Simulation summary

Compound & Space group & Case & observed & Theory & Remark & Result \\
\hline
ordered Sn0.5Ge0.5(100) slab & Pmna, No. 53 & 8.6 Å film, hydrogen-capped & - & PET-MAD-S 1.6 (machine-learned potential) & - & surface energy relative to the bulk and H2 molecules 0.439 J/m² \\
Sn2Si3GeN8 & Pm, No. 6 & neutral N vacancy (V_N) (site 3 of 8), 28-atom cell & - & PBEsol+D3(BJ) & doubtful & net spin moment of the cell 0.500 μB; largest spin moment on one atom 0.258 μB \\
SnGeSi(010) slab & Cm, No. 8 & 8.4 Å film, hydrogen-capped & - & GGA-PBE & - & electron affinity 3.57 eV \\
oP10-CrB4 & - & - & a = 4.747, b = 5.48, c = 2.868 Å (single crystal, single-crystal X-ray diffraction, on the paper's own axes) & r²SCAN & - & lattice constant a 4.711 Å; lattice constant b 5.452 Å; lattice constant c 2.848 Å \\
ScBiSb2Te6 & Cm, No. 8 & isolated sheet, 1 layer & - & rVV10 & doubtful & mean electron mass 0.16 m_e \\
GaS & P-6m2, No. 187 & isolated sheet, 1 layer & GaS (beta-GaS, hexagonal layered, P63/mmc): band gap = 2.44 eV (few layers, 10.3 nm, spectroscopic imaging ellipsometry) & HSE06@PBE & - & calculated band gap 3.28 eV \\
LuTiO3Cl(100) slab & C2/m, No. 12 & 14.3 Å film & - & GGA-PBE & - & mean distance to the nearest neighbour 2.043 Å; distance between the film's outermost nuclei 14.72 Å; shortest distance between two atoms 1.772 Å \\
OsSbSe(001) slab & P21/c, No. 14 & 8.8 Å film & - & GGA-PBE & - & work function 4.63 eV \\